Simulation summary

When RuNi(10$\bar{1}$0) surface (R$\bar{3}$m) (3.8 Å thick layer) is calculated with PBE, the nearest-neighbor distance averaged over all atoms is 2.474 angstrom, the height difference between the highest and lowest nuclei in the film is 3.023 angstrom and the shortest nearest-neighbor distance is 2.447 angstrom.

We ran r²SCAN on TaW$_3$Ge$_4$Si$_4$ (Cm) and found that its density of electronic states g(E) within roughly 0.4 eV on either side of the Fermi level is 0.220 states/eV per atom and its formation energy referenced to the Cm phases of WGeSi and TaGeSi is -6.448 meV atom⁻¹.

We ran PBE on HgZn$_7$Se$_7$S (Pm) and found that its cell volume per atom is 24.0 Å3/atom.

When monoclinic InGaO$_3$(100) surface (C2/m) (12.7 Å thick layer) is calculated with LDA, the CBM depth below vacuum is 5.28 eV.

We ran PBE on lead iron tantalate (Fm$\bar{3}$m) (remark: not the ground state) and found that its maximum site-projected spin moment is 3.988 μ_B. As measured, Pb2FeTaO6 (alloy, R3m) has an ordered moment of 3.08 μB (for Fe, 10 K, neutron powder diffraction).

We ran PBE on a neutral missing F atom (v$_{\mathrm{F}}$) (next to 1 Na and 1 Zr) in Na$_3$ZrF$_8$ (Cmcm) (24-atom simulation cell, with respect to the elemental phases) and found that its energy of formation is 1.06 eV.

When BaZn$_2$Sn$_2$ (P4/nmm) is calculated with PBEsol, the density of electronic states g(E) within roughly 0.2 eV on either side of the Fermi level is 0.274 states/eV per atom.

We ran PBEsol on a neutral O interstitial in SrGa2 (P6/mmm) (24-atom cell) and found that its largest atomic shift in the host crystal is 0.221 angstrom.

When KLaC$_2$O$_6$(100) surface (Pmn2$_1$) (7.7 Å thick layer) is calculated with PBE+D3(BJ), the ionization energy is 5.65 eV.

We ran rev-vdW-DF2 on a neutral W antisite on the Se site (W$_{\mathrm{Se}}$) (site 4 of 4) in WMo$_3$Se$_8$ (Pmm2) (24-site supercell) and found that its average outward relaxation of the first-neighbor shell around the defect is -0.079 angstrom and its largest atomic shift in the host crystal is 0.088 angstrom.

When 4H-germanium(0001) surface (slab thickness 6.7 Å, H-passivated) is calculated with HSEsol, the ionization energy is 5.05 eV.

We ran PBEsol on the (110) surface of CoNi2Cu3 (Pmmm) (8.2 Å film) and found that its work function φ is 5.00 eV.

We ran HSE06 on KAlTi$_2$O$_6$(110) surface (Amm2) (6.4 Å thick layer) and found that its CBM depth below vacuum is 3.06 eV.

We ran PET-MAD-S 1.6 (machine-learned potential) on rock salt lead selenide and found that its cell volume per atom is 29.6 Å3/atom. As measured, it has a volume of 28.67 Å³/atom (298 K, diffraction).

When manganese(311) surface (Fm$\bar{3}$m) (13.6 Å thick layer) is calculated with PBE (remark: doubtful), the work function φ is 4.50 eV. In experiments on Mn (I-43m), the work function is 3.8 eV (photoelectric).

We ran PBE on Hf$_2$ZrC$_3$ (P$\bar{3}$m1) and found that its density of electronic states g(E) within roughly 0.4 eV on either side of the Fermi level is 0.146 states/eV per atom.

We ran PBEsol on Ac4O4Br3Cl (I4mm) and found that its v$_L$ (polycrystal) is 3.694 km/s, its aggregate shear-wave velocity V$_S$ is 2.047 km/s and its Θ$_D$ (elastic) is 241.9 K.

We ran PBE on a neutral Pt-on-Se antisite in PtSeTe (P-3m1) (24-atom cell) and found that its average outward relaxation of the first-neighbor shell around the defect is -0.059 angstrom and its largest atomic shift in the host crystal is 0.191 angstrom.

We ran WC on a Cd-on-Bi substitution (Cd$_{\mathrm{Bi}}$) in Cu$_2$BiSb (P$\bar{6}$m2) (25% Cd doping, -2% biaxial strain in the (0001) plane) and found that its density of electronic states g(E) within roughly 0.4 eV on either side of the Fermi level is 0.359 states/eV per atom.

When tetragonal chromium monoboride(110) surface (5.1 Å thick layer) is calculated with PBEsol (remark: doubtful), the nearest-neighbor distance averaged over all atoms is 1.923 angstrom, the height difference between the highest and lowest nuclei in the film is 4.128 angstrom and the shortest nearest-neighbor distance is 1.736 angstrom.

When a neutral missing N atom (v$_{\mathrm{N}}$) (next to 1 Al and 3 Sc) in Sc$_2$InAlN$_4$ (P3m1) (32-site supercell) is calculated with PBEsol, the average outward relaxation of the first-neighbor shell around the defect is -0.029 angstrom and the largest atomic shift in the host crystal is 0.059 angstrom.

We ran PET-OMAD-S (machine-learned potential) on GeSi$_2$C$_2$Sn (I$\bar{4}$m2) and found that its bulk modulus B$_0$ is 125 GPa.

We ran PBEsol on the (111) surface of Co3Pt (Pm-3m) (6.2 Å film) and found that its calculated E$_{gap}$ is 0.00 eV.

We ran PBEsol on a P-on-Te substitution (P$_{\mathrm{Te}}$) in Cd$_2$SeTe (P3m1) (substitution level 1/9) (remark: doubtful: it includes the strain energy of another functional's geometry) and found that its energy of substitution is 1.32 eV.